First-principles data

* PtNi3Al4 [Pm]: SevenNet-l3i5 (machine-learned potential) volume 12.9 Å³ per atom
* B2NP [#35]: PBE+D3(BJ) calculated band gap 0.61 eV
* SiC [#156], at 1.5 GPa: RPBE hole mass (harmonic mean over directions) 0.559 m_e [experiment: SiC (α, P63mc) at ambient pressure: hole mass = 1 m_e (weighted average)]
* TaGe [#216]: DFT-r2SCAN volume 24.6 Å³ per atom
* Cs2TiF6 [P-3m1], -1.5% biaxial strain in the (0001) plane: DFT-PBEsol (remark: without LO-TO splitting) highest zone-center phonon frequency 580 cm⁻¹
* In2Ga2Sb3P [#160], +2% biaxial strain in the (0001) plane: DFT-PBE lattice constant a 4.518 Å, lattice constant c 43.18 Å, density 4.995 g/cm³, mean distance to the nearest neighbour 2.681 Å, shortest distance from P to its first shell of neighbours 2.578 Å, longest distance from P to its first shell of neighbours 2.677 Å
* In4P3As [#38]: r2SCANh calculated smallest direct gap 1.012 eV
* FeB-type HfSi [#62]: DFT-PBEsol density 10.27 g/cm³, mean distance to the nearest neighbour 2.569 Å, lattice constant a 6.829 Å, lattice constant b 3.761 Å, lattice constant c 5.205 Å, mean distance from the Hf site to its 7 nearest neighbours 2.734 Å [experiment: density = 10.27 g/cm³ (FeB type), a = 6.889, b = 3.772, c = 5.223 Å (diffraction, on the paper's own axes)]
* PbCdZrTe4 [R3m]: DFT-PBEsol density of states within about 0.2 eV of the Fermi level 0.351 states/eV per atom
* InP [#205]: GFN1-xTB (tight binding) volume 23.9 Å³ per atom [experiment: InP (F-43m): volume = 25.03 Å³/atom (diffraction)]
* Al4As3Sb [#38]: DFT-PBEsol mean electron effective mass 0.14 electron masses
* WNbTe4, 2D sheet, +2% biaxial strain in its plane: DFT-r2SCAN work function 5.04 eV
* WTiO4 [#65]: revPBE (remark: without LO-TO splitting) highest zone-center phonon frequency 642 cm⁻¹
* Cd2Hg2S3Se [Pmm2]: PET-MAD-S 1.6+D3(BJ) (machine-learned potential) shear modulus (Hill average) 12.48 GPa, Young's modulus (Hill average) 34.90 GPa, Poisson's ratio (Hill average) 0.398, longitudinal speed of sound in a polycrystal 3.410 km/s, transverse speed of sound in a polycrystal 1.402 km/s, elastic Debye temperature 159.1 K
* Sr2PbTiO6 [#99]: SevenNet-0 (machine-learned potential) (remark: doubtful: it relaxed to a cell whose proportions differ from the given one's by over 8%) elastic constant C44 27.81 GPa
* ScZrRu3Ni3 [#115], -0.8% uniaxial strain along [110]: DFT-PBEsol density of states within about 0.2 eV of the Fermi level 1.021 states/eV per atom, energy relative to the unstrained cell 0.713 meV/atom, uniaxial stress, positive in tension -1.833 GPa
* LiNbMoO6 [#146]: DFT-PBE bulk modulus 62 GPa
* SrPbRu2O6 [#121], +0.8% biaxial strain in the (100) plane: DFT-PBE lattice constant c 8.136 Å, density 7.798 g/cm³, mean distance to the nearest neighbour 2.127 Å, shortest distance from Sr to its first shell of neighbours 2.585 Å, longest distance from Sr to its first shell of neighbours 2.808 Å, strain normal to the (100) plane -0.795 %
* Ta2O5 [#65], -1% biaxial strain in the (100) plane: HSE06@PBE calculated band gap 3.94 eV [experiment: Ta2O5 (phase not stated): band gap = 4.0 eV (n-type)]
* GaAlAsSb [#160]: DFT-PBE formation energy -0.27 eV per atom
* CdZnSe2 [#156]: PET-OMat-S (machine-learned potential) bulk modulus 48 GPa
* cubic perovskite PbSnO3 [Pm-3m], +2% uniaxial strain along [001]: CHGNet 0.3.0 (machine-learned potential) energy relative to the unstrained cell 2.942 meV/atom, uniaxial stress, positive in tension 3.298 GPa
* Ga3AsSb2 [P3m1], +3.6% uniaxial strain along [1-100]: DFT-PBEsol lattice constant a 4.327 Å, lattice constant c 10.27 Å, density 5.388 g/cm³, mean distance to the nearest neighbour 2.556 Å, shortest distance from Sb to its first shell of neighbours 2.624 Å, longest distance from Sb to its first shell of neighbours 2.654 Å
* GaB2N2P [Cm]: GLLB-SC mean electron effective mass 0.75 electron masses